DFT results

[DFT-r2SCAN] titanium disilicide (TiSi₂) (space group Fddd): compression modulus = 151 GPa [measured: bulk modulus = 148.9 GPa (single crystal, Hill average of Nakamura's measured elastic constants)]
[r2SCAN+rVV10] silicon (001) (clean, 2x1 reconstruction), band of the Si-H stretch of SiH bonded to C and two Cl (one mode per cell) at the reacting site after the step SiH2Cl2(g) → SiHCl2* + H* (at the two atoms of one dimer (bare Si and bare C)), slab model with a cell area of 2.4 nm² (remark: not checked against measurements; this method's intensities are noisy on Si and Ge, and weak ones by twofold or more; the product may have lower forms): integrated IR absorption intensity per cell, polarised along the surface normal = 0.5 km/mol
[harmonic transition-state theory on RPBE//rev-vdW-DF2] bond scission of adsorbed CH₃C(N)NC(CH₂)CH₂O that gives CH₃C(N)NC(CH₂)CHO* and H* on copper (111): lg(k_fwd/s⁻¹) at 200 °C = 5.1, lg(k_fwd/s⁻¹) at 300 °C = 6.6, lg(k_fwd/s⁻¹) at 400 °C = 7.6, log10 of the backward rate constant in site⁻¹ s⁻¹ at 300 °C and unit coverages = 9.7
[DFT-r2SCAN] (101̄2)[12̄10] symmetrical tilt boundary in hexagonal close-packed rhenium: min. Re-Re interatomic distance, d_min = 2.60 Å